Calculated properties

(11-20)-oriented AlInCdO4 surface [R3m, #160], d_slab = 5.0 Å by PBE+D3 → VBM depth below vacuum 5.69 eV
(100)-oriented AlIn2Sb3 surface [I-4m2, #119], d_slab = 6.8 Å by WC → VBM depth below vacuum 4.56 eV
Ge2BiSbTe5 [Cm], (010) surface, 12.1 Å film by HSE06@PBE → VBM depth below vacuum 4.86 eV
(100)-oriented orthorhombic MgSiN2 surface, d_slab = 10.6 Å by DFT-PBE → VBM depth below vacuum 4.77 eV
hexagonal-diamond Ge [P63/mmc], (11-20) surface, 12.0 Å film, hydrogen-capped by WC → VBM depth below vacuum 4.27 eV
1T-SnSe2 [P-3m1, #164], 2D form, 1 monolayer by r2SCAN+rVV10 → VBM depth below vacuum 6.30 eV
(101)-oriented PdLi2H4 surface [I4/mmm, #139], d_slab = 7.4 Å by DFT-PBE → VBM depth below vacuum 5.55 eV
InGaAlAs3 [Imm2], (010) surface, 4.1 Å film by DFT-PBEsol → VBM depth below vacuum 5.23 eV
(110)-oriented NbYBa2O6 surface [Fm-3m, #225], d_slab = 9.0 Å by DFT-PBE → VBM depth below vacuum 5.30 eV
MoWO6 [Amm2, #38], 2D form, 1 monolayer by DFT (r2SCAN) (remark: doubtful) → VBM depth below vacuum 8.34 eV
WS2 [P63/mmc, #194], 2D form, 1 monolayer by rev-vdW-DF2 → VBM depth below vacuum 5.85 eV [lab value: WS2 (R3m): ionisation energy = 5.74 eV (film, 1 layer)]
(100)-oriented BiAgSCl2 surface [Cmcm, #63], d_slab = 8.0 Å by DFT-PBEsol → VBM depth below vacuum 5.91 eV